CrTaN$_2$ (P6$_3$/mmc), (10$\bar{1}$2) surface plane by PBEsol -> surface energy γ 2.6 J/m^2
TiSe$_7$ (P2$_1$/m), (101) surface plane by r2SCAN+D4 -> surface energy γ 0.1 J/m^2
tristrontium tungstate (P2$_1$/c), (101) surface plane by r2SCAN -> surface energy γ 1.0 J/m^2
Nb$_4$NiGe (I422), (301) surface plane, NM calculation by r2SCAN -> work function 3.9 eV
BiVTeO$_6$ (P$\bar{4}$2$_1$m) by r2SCAN -> mean atomic volume 14 A^3/atom
BeMoN2 (P63mc), (10-10) surface by r2SCAN+rVV10 -> VBM depth below vacuum 4.0 eV
Bi24V2O41 (P222) by r2SCAN -> G-modulus 28 GPa, elastic modulus (E) 73 GPa
YGa (Cmcm) by r2SCAN -> ΔE$_f$ -0.8 eV per atom; vs lab value: formation enthalpy = -140 kJ/mol (powder, high-temperature direct synthesis calorimetry)